Simulation summary

## rhombohedral Ga<sub>3</sub>In<sub>2</sub>Sb<sub>5</sub> [R3m, rhombohedral]
DFT-PBE results
remark: doubtful: it includes the strain energy of another functional's geometry
formation energy from the elements: -0.12 eV/atom

## S [P3121]
DFT-r2SCAN results
remark: doubtful: it relaxed to a cell whose proportions differ from the given one's by over 8%
conduction-band effective mass: 1.48 mₑ

## orthorhombic Fe<sub>3</sub>Co<sub>2</sub>Pt [Imma, orthorhombic]
DFT-PBE results
N(E) within ~0.4 eV of E<sub>F</sub>: 0.910 states/eV per atom
near-E<sub>F</sub> spin polarization: -62.42 %
largest single-site spin moment (m<sub>max</sub>): 2.814 μ_B

## hexagonal WMoRh<sub>6</sub> [P-6m2, hexagonal]
AM05 results
remark: doubtful: it includes the strain energy of another functional's geometry
formation energy from the elements: -0.27 eV/atom

## trigonal WMoS<sub>2</sub>Se<sub>2</sub> [P3m1, trigonal], (0001)-plane biaxial strain: +2%
GFN1-xTB (tight binding) results
volume: 18.9 Å³ per atom

## orthorhombic Pb<sub>2</sub>BiNbO<sub>6</sub> [Pmm2, orthorhombic], pressurized to 6 GPa
r2SCAN+rVV10 results
volume: 15.2 Å³ per atom

## hexagonal WMnP<sub>2</sub>Br<sub>2</sub> [P-6m2, hexagonal]
rev-vdW-DF2 results
N(E) within ~0.2 eV of E<sub>F</sub>: 0.418 states/eV per atom
near-E<sub>F</sub> spin polarization: -44.72 %
largest single-site spin moment (m<sub>max</sub>): 4.311 μ_B

## tetragonal Al<sub>4</sub>PAs<sub>3</sub> [I-42m, tetragonal]
DFT-PBE results
remark: without LO-TO splitting
highest-frequency Γ mode without LO–TO splitting: 393 cm⁻¹

## orthorhombic YScAlN<sub>3</sub> [Imm2, orthorhombic]
DFT-r2SCAN results
volume: 11.6 Å³ per atom

## fergusonite LaNbO4 [C2/c], +3% biaxial strain in the (001) plane
DFT-PBEsol results
strain energy E<sub>s</sub>: 8.053 meV atom⁻¹
mean in-plane stress σ<sub>∥</sub> (positive = tensile): 2.457 GPa

## trigonal SnGeSi<sub>2</sub>O<sub>8</sub> [P321, trigonal], P321 configuration, 100% heteroatomic pairs
HSE06@PBE results
calculated band-gap energy: 4.74 eV

## tetragonal Co<sub>2</sub>GaAl [P4/mmm, tetragonal], +3% axial strain along [110] at fixed cross-section
DFT-r2SCAN results
N(E) within ~0.2 eV of E<sub>F</sub>: 0.482 states/eV per atom
average v<sub>F</sub>: 2.399 10⁵ m/s

## trigonal In<sub>2</sub>AlSbAs<sub>2</sub> [P3m1, trigonal], (0001)-plane biaxial strain: +0.8%
DFT-PBEsol results
cell length a: 4.345 angstrom
cell parameter along the c axis: 10.54 angstrom
mass density: 5.090 g/cm^3
mean distance to the closest neighbouring atom: 2.590 angstrom
minimum first-shell distance around As: 2.456 angstrom
longest As–X distance (X = first-shell neighbor): 2.652 angstrom

## tetragonal Sr<sub>2</sub>PbZrO<sub>6</sub> [P4/mmm, tetragonal]
DFT-PBEsol results
volume: 14.6 Å³ per atom

## trigonal Sc<sub>2</sub>InN<sub>3</sub> [P-3m1, trigonal], pressurized to 1.5 GPa
MS2 results
harmonic average of the effective mass of holes over crystal directions: 0.412 mₑ

## tetragonal La<sub>2</sub>ScAlO<sub>6</sub> [I4/m, tetragonal], uniaxial strain ∥ [100]: -1%
DFT-PBEsol results
cell parameter along the c axis: 7.871 angstrom
mass density: 6.277 g/cm^3
mean distance to the closest neighbouring atom: 2.028 angstrom
minimum first-shell distance around O: 1.890 angstrom
longest O–X distance (X = first-shell neighbor): 2.065 angstrom
average lateral strain: 0.253 %

## monoclinic SnMoTe<sub>4</sub> [P2/m, monoclinic]
r2SCAN+rVV10 results
mean bond length between the Sn site and its 6 nearest neighbours: 2.997 angstrom

## YN [P63/mmc], started as P63/mmc
r2SCAN+rVV10 results
volume: 17.1 Å³ per atom
expt.: YN (Fm-3m): volume = 14.65 Å³/atom (diffraction)

## tetragonal lead(II) titanate [P4mm, tetragonal]
vdW-DF-C09 results
volume: 12.3 Å³ per atom
expt.: volume = 12.68 Å³/atom (298 K, diffraction)

## SnCdSeTe [R3m]
vdW-DF-cx results
remark: doubtful: it includes the strain energy of another functional's geometry
formation energy from the elements: -0.35 eV/atom

## matlockite PbFCl, pressurized to 2 GPa
DFT-PBEsol results
volume: 19.2 Å³ per atom
expt.: PbFCl (P4/nmm) at ambient pressure: volume = 20.31 Å³/atom (diffraction)

## trigonal AlScO<sub>3</sub> [P3m1, trigonal]
PBE+D3(BJ) results
formation energy from the elements: -3.19 eV/atom

## orthorhombic RuCoPtNi [Pmmm, orthorhombic]
SevenNet-0 (machine-learned potential) results
formation energy from the elements: 0.04 eV/atom

## SnPbSSe, two-dimensional structure, in-plane strain: +1.5%, biaxial
DFT-r2SCAN results
remark: doubtful
VBM depth below vacuum: 3.76 eV